Computed values

In the lab, unstrained CrSb (NiAs type, P63/mmc) shows an ordered moment of 2.8 μB (for Cr, neutron diffraction). Within rSCAN, CrSb [P63/mmc] (on the lattice of CrAs) is found to have a N(E) within ~0.2 eV of EF of 0.442 states/eV per atom, an avg. Fermi velocity vF of 5.251 10⁵ m/s, a DOS spin polarization near EF of 10.49 % and a maximum atom-resolved spin moment of 2.458 Bohr magnetons.
Within PET-MAD-S 1.6 (machine-learned potential), elpasolite AgBiBr₆Cs₂ is found to have a volume per atom of 36.4 Å3/atom.
Within DFT (PBE), CrMoN₂ [P3̄m1] (remark: doubtful; without LO-TO splitting) is found to have a highest optical phonon frequency at Γ of 618 cm⁻¹.
CO₂Pb₂ [I4̄m2] was studied in PBE+D3(BJ) (remark: without LO-TO splitting), where its highest optical phonon frequency at Γ equals 535 cm⁻¹.
In the lab, GeSe2 (P21/c) shows a band gap of 2.5 eV (crystalline). GeSe₂ [P3₂21] was studied in PBE+SOC, where its calculated smallest valence-to-conduction band gap at the same k-point equals 0.993 eV.
Within MACE-MPA-0 (machine-learned potential), Bi₂FeO₆Ti [Amm2] (ε_biax = -1.5% in the (001) plane) is found to have a volume per atom of 15.7 Å3/atom.
Experiment gives unstrained AlF3 (R-3c) a static permittivity of 6. Within DFT (PBEsol), AlF3 [Pm-3m] (+0.75% biaxial strain in the (111) plane) is found to have a static dielectric constant κ of 4.8.
NaAgSe [P4/nmm] was studied in PET-OMat-S (machine-learned potential), where its formation enthalpy equals -0.62 eV atom⁻¹.
Co₇MgO₈ [P3m1] was studied in LDA+U (remark: not the ground state), where its calculated VBM–CBM gap equals 0.62 eV.
Ba3SrZr2Nb2O12 [I4mm] (+0.5% uniaxial strain along [001]) was studied in PET-OMAD-S (machine-learned potential), where its strain energy per atom equals 0.305 meV atom⁻¹ and its stress along the uniaxial loading direction (positive for tension) equals 1.400 GPa.
InNiTi [Amm2] was studied in DFT-LDA, where its formation enthalpy equals -0.16 eV atom⁻¹.
ZrMoC2 [P4/mmm] (+0.75% biaxial strain in the (001) plane) was studied in r2SCAN meta-GGA (remark: doubtful), where its strain energy per atom equals 2.504 meV atom⁻¹.
Within PET-OMat-S (machine-learned potential), Mn₂Ni₅Pt [Pmmm] ([100] axis strained by +2%, remaining dimensions unchanged) is found to have a strain energy per atom of 3.561 meV atom⁻¹ and a stress along the uniaxial loading direction (positive for tension) of 4.718 GPa.
Within SevenNet-0 (machine-learned potential), BiO₃V [R3m] is found to have a softest optical mode frequency at q = 0 (negative if unstable) of -41.71 cm⁻¹.
GeSiSn₂ [Pmm2] (ε_biax = +3% in the (001) plane) was studied in DFT (PBEsol) (remark: doubtful), where its N(E) within ~0.2 eV of EF equals 0.080 states/eV per atom.
KNa₂PS₄ [I4̄2m] was studied in DFT (PBEsol), where its C11 equals 53.50 GPa, its C12 equals 15.77 GPa, its C13 equals 15.79 GPa, its C33 equals 29.37 GPa and its C44 equals 9.48 GPa.
Ag2CrI6O18 [R-3] was studied in PBE+U, where its net spin moment equals 0.07 μB per atom.
Mn2Ag4GaSi [R-3m] was studied in DFT (PBEsol) (remark: doubtful: it includes the strain energy of another functional's geometry), where its formation enthalpy equals 0.22 eV atom⁻¹.
When unstrained CaS (Fm-3m) is measured, the highest zone-centre phonon is 232 cm⁻¹ (infrared spectroscopy). Within PET-OMat-S (machine-learned potential), oldhamite (CaS) (ε_biax = +2.4% in the (111) plane) (remark: without LO-TO splitting) is found to have a highest optical phonon frequency at Γ of 201 cm⁻¹.
Within DFT (PBE), CrSe₂Te₂V [P6̄m2] (+3% (0001) biaxial strain, out-of-plane dimension fixed) is found to have a N(E) within ~0.2 eV of EF of 0.528 states/eV per atom, a DOS spin polarization near EF of 52.92 % and a maximum atom-resolved spin moment of 2.574 Bohr magnetons.
Within r2SCAN meta-GGA, YGa3 [Pm-3m] (on the lattice of YAl3) is found to have a N(E) within ~0.2 eV of EF of 0.380 states/eV per atom, an avg. Fermi velocity vF of 8.036 10⁵ m/s, a polycrystalline shear modulus in the Voigt-Reuss-Hill approximation of 42.76 GPa, a VRH-averaged elastic modulus E of 107.5 GPa, a C11 of 132.8 GPa and a C12 of 44.49 GPa.
Experimentally, Ni (Fm-3m) has a volume of 10.94 Å³/atom (293 K, diffraction). Within DFT (PBE), hcp Ni [P63/mmc] is found to have a volume per atom of 10.9 Å3/atom.
Within DFT (PBEsol), HfZrTi2Si4 [Pm] is found to have a formation enthalpy of -0.87 eV atom⁻¹.
Experiment gives In (I4/mmm) a volume of 26.02 Å³/atom (diffraction). In [Pm3̄m] was studied in DFT (PBE) (remark: doubtful), where its volume per atom equals 28.9 Å3/atom.